First-principles data

Formula; Symmetry; Theory; Result; measured
silver antimony diselenide(01-12) surface; R-3m; r2SCAN meta-GGA; surface energy 0.24 J/m²; -
intermetallic HfNi3; R-3m; r²SCAN+rVV10; energy of formation -0.51 eV per atom; HfNi3 (P63/mmc): formation enthalpy = -200 kJ/mol